1. InNiF$_{6}$ in R-3, no. 148, -1.5% uniaxial deformation along [0001]: r2SCAN+rVV10 net magnetic moment 0.38 μB per atom
2. tetragonal YMn2Al2C in No. 123: PBEsol+SOC net magnetic moment 0.30 μB per atom
3. PbRuTeO$_{6}$ in P312, no. 149, pressurized to 2.5 GPa: DFT-PBEsol net magnetic moment 0.22 μB per atom
4. FeIr$_{5}$ in Cmmm, no. 65, +2.4% uniaxial deformation along [100]: DFT-r2SCAN net magnetic moment 0.00 μB per atom
5. EuMn2Bi2 in P-3m1: r2SCAN+SOC (remark: not the ground state) net magnetic moment 3.26 μB per atom
6. C15 YbCo$_{2}$, +3% biaxial strain in (001), no Poisson relaxation: PBEsol+SOC (remark: 4f moments left out) net magnetic moment 0.86 μB per atom
7. Li$_{3}$CrMo$_{2}$O$_{6}$ in C2/m, no. 12: vdW-DF-cx (remark: not the ground state) net magnetic moment 0.14 μB per atom
8. Cr$_{3}$Ga in Fm-3m, no. 225: DFT (LDA) net magnetic moment 0.70 μB per atom
9. Sr$_{2}$Co$_{6}$AlGa$_{3}$ in P-6m2, no. 187: vdW-DF net magnetic moment 0.34 μB per atom
10. FeSb$_{2}$ in I4/mcm, no. 140, fixed FeBi$_{2}$ cell: DFT-HSE06 net magnetic moment 1.04 μB per atom
11. pyrochlore Lu$_{2}$V$_{2}$O$_{7}$, +2.4% strain along [110], no Poisson relaxation: r2SCAN+D3(BJ) net magnetic moment 0.18 μB per atom [observed: Lu2V2O7 (Fd-3m): net moment 0.176 μB/atom (at 5 K, by magnetisation measurements, on a polycrystal)]
12. SrLaFe$_{2}$O$_{6}$ in Fm-3m, no. 225: DFT-r2SCAN net magnetic moment 0.82 μB per atom